CdHgZn2Te4 (space group Pm), +1.2% biaxial strain in the (001) plane; PET-OMat-S (machine-learned potential); volume 33.5 Å³ per atom
BiInO3 (space group Pna21), -1.6% uniaxial strain along [010]; r2SCAN; volume 14.1 Å³ per atom [measured: unstrained BiInO3 (Pna21): volume 13.99 Å³/atom (diffraction)]
carbon disulfide (space group Pa-3), (001) biaxial strain, ε_∥ = +1.6%, ε_⊥ = 0; HSE06+D3; computed band gap 4.45 eV
Ba3As2S8 (space group P-3m1), +1.5% biaxial strain in the (0001) plane, other dimensions held; HSE06; mean electron mass 0.43 electron masses
Ga5InP2Sb4 (space group P3m1); PBEsol; volume 26.5 Å³ per atom
H2SSe3V2 (space group Cm); LDA (remark: doubtful: it includes the strain energy of another functional's geometry); energy of formation -0.75 eV per atom
Pb2HfNbO6 (space group P4/mmm); PBEsol; volume 13.5 Å³ per atom
ordered K3Zn0.5Cd0.5H5 (space group I-42m); LDA; computed smallest direct gap 3.340 eV